Calculated properties

Formula	Symmetry	System	Method	Remark	Result	measured
manganese monosulfide	R3̄m	-	PBE	-	atomic volume 17 Å³ per atom	MnS (F-43m): volume = 21.95 Å³/atom (diffraction)
In₅Au₂Sb₇	R3m	-	MACE-MPA-0 (machine-learned potential)	-	bulk modulus B 42 GPa	-
cubic strontium fluoride	Fm3̄m	-	PET-MAD-S 1.6+D3(BJ) (machine-learned potential)	-	bulk modulus B 75 GPa	bulk modulus = 70.6 GPa (260 K, from single-crystal elastic constants)
TiTaRuCu	F4̄3m	pressure: 6 GPa	PBE	-	atomic volume 15 Å³ per atom	-
beryllium	P6₃/mmc	+1.6% (0001) biaxial strain, out-of-plane dimension fixed	PBEsol	doubtful	strain-induced change in total energy 4.185 meV/atom	-
Zr₆NiTe₂	P6̄2m	ε_biax = +3.6% in the (0001) plane	PBEsol	-	atomic volume 21 Å³ per atom	-
InGaAl₂N₄	P4̄2m	-	r2SCAN+D3(BJ)	-	atomic volume 12 Å³ per atom	-
Cr₂F₃Cl₃	-	nanosheet, +2.4% in-plane uniaxial strain perpendicular to the shortest lattice vector	HSE03	-	magnetization M 0.8 Bohr magnetons per atom	-